Compound; Space group; Case; expt.; Method; Remark; Result
HfSn2S3Se3; P3m1; -; -; r²SCAN+D3(BJ)-ATM; -; formation energy -0.9 eV per atom
Hf3Ni2Si3; Cmcm; -; -; AM05; -; density of states within about 0.4 eV of the Fermi level 0.492 states/eV per atom
Pb2ZrRuO6; P4/mmm; -; -; GGA-PBE; -; volume 14 Å³ per atom
PbMgS2; R3m; under an applied pressure of 6 GPa; -; rev-vdW-DF2; -; calculated smallest direct gap 1.518 eV
PtCuTe2; P4/mmm; -; -; GGA-PBEsol; -; volume 21 Å³ per atom
Ni4AlAs3; P-6m2; -; -; GGA-PBEsol; -; density of states within about 0.4 eV of the Fermi level 0.519 states/eV per atom
Rb2K3Cl5; C2/m; +2% biaxial strain in (001), no Poisson relaxation; -; GGA-PBEsol; -; calculated smallest direct gap 4.948 eV
MgPbO2; P4mm; -; -; GGA-PBE; -; calculated smallest direct gap 1.644 eV
SrTiO3; P4mm; -; SrTiO3 (Pm-3m): band gap = 3.2 eV (powder, photoelectrochemical photocurrent spectrum); r²SCAN+D3(BJ)-ATM; -; calculated band gap 2.3 eV
ZnSn3S4; R-3m; -; -; GGA-PBE; -; "lattice constant a 4.006 Å; lattice constant c 39.38 Å; density 5.004 g/cm³; mean distance to the nearest neighbour 2.808 Å"
AuCdSi8; Cmmm; -; -; PET-OMat-S (machine-learned potential); doubtful: it relaxed to a cell whose proportions differ from the given one's by over 8%; volume 18 Å³ per atom
Ga2Al3N2As3; Cm; -; -; MACE-MPA-0+D3(BJ) (machine-learned potential); doubtful: it relaxed to a cell whose proportions differ from the given one's by over 8%; bulk modulus 90 GPa
CaHfAg2Sn4; P4/mmm; -; -; PET-OMat-S (machine-learned potential); -; bulk modulus 57 GPa
Ga4PAs2Sb; Pmm2; -; -; MACE-MPA-0 (machine-learned potential); -; "shear modulus (Hill average) 32.87 GPa; Young's modulus (Hill average) 83.69 GPa; Poisson's ratio (Hill average) 0.273; Vickers hardness (empirical estimate) 4.963 GPa; longitudinal speed of sound in a polycrystal 4.604 km/s; transverse speed of sound in a polycrystal 2.573 km/s"
CsCl-type GdAu; -; under an applied pressure of 4 GPa; -; GGA-PBE; doubtful; "density of states within about 0.2 eV of the Fermi level 0.845 states/eV per atom; mean Fermi velocity 4.835 10⁵ m/s; spin polarisation near the Fermi level -14.26 %"
Pb6SiO8; P63mc; -; -; SevenNet-l3i5 (machine-learned potential); -; lowest optical phonon at the zone centre (negative if imaginary) -27.45 cm⁻¹
InGaBi2; P4/mmm; ε_biax = +4.5% in the (001) plane; -; WC; -; density of states within about 0.2 eV of the Fermi level 0.552 states/eV per atom
Li4HfCO6; C2; under an applied pressure of 16 GPa; -; GGA-PBEsol; -; volume 9 Å³ per atom
Ba2ZrTiO6; Fm-3m; -2% biaxial strain in the (001) plane; unstrained Ba2ZrTiO6 (alloy, Pm-3m): band gap = 3.3 eV (diffuse reflectance); r²SCAN; -; calculated band gap 2.8 eV
CoPd2NiGe4; Pm; ε_biax = -0.5% in the (001) plane; -; MACE-MPA-0 (machine-learned potential); -; "energy relative to the unstrained cell 0.406 meV/atom; mean in-plane stress, positive in tension -0.877 GPa"
Sn3Si5; Amm2; -; -; PET-OMAD-S (machine-learned potential); -; formation energy 0.1 eV per atom
Cr2NiO3; P-3m1; -; -; HSEsol; -; net magnetic moment 0.0 μB per atom
InTeI; -; two-dimensional (2D) nanosheet, +1.5% uniaxial strain along the shortest lattice vector; -; GGA-PBE; -; ionization potential 6.2 eV
CrMoCN; P3m1; ε_biax = +1% in the (0001) plane; -; GGA-PBEsol; -; strain normal to the (0001) plane -1.059 %
SnPb3S4; Pm-3m; -; -; MACE-MPA-0 (machine-learned potential); -; lowest optical phonon at the zone centre (negative if imaginary) -110.2 cm⁻¹
Ag3Ge; Pm-3m; -; -; revPBE; -; "density of states within about 0.2 eV of the Fermi level 0.337 states/eV per atom; mean Fermi velocity 10.05 10⁵ m/s"
Al4B4Sb5As3; P3m1; -; -; GGA-PBE; -; formation energy 0.2 eV per atom
perovskite KMgF3; -; -; volume = 12.70 Å³/atom (diffraction); DFT-LDA; -; volume 12 Å³ per atom
Ba2Sn2O5S; Pmmm; -; -; MACE-MPA-0 (machine-learned potential); -; lowest optical phonon at the zone centre (negative if imaginary) -161.9 cm⁻¹
Sr4In2PN; Amm2; +1% uniaxial strain along [100]; -; GGA-PBE; -; "energy relative to the unstrained cell 0.475 meV/atom; uniaxial stress, positive in tension 0.514 GPa"
LaYCu2Sb4; P4mm; ε_biax = +2.4% in the (110) plane; -; SevenNet-l3i5 (machine-learned potential); -; "energy relative to the unstrained cell 7.381 meV/atom; mean in-plane stress, positive in tension 1.988 GPa"
Ga5In3N8; P3m1; -; -; revPBE; -; calculated smallest direct gap 0.486 eV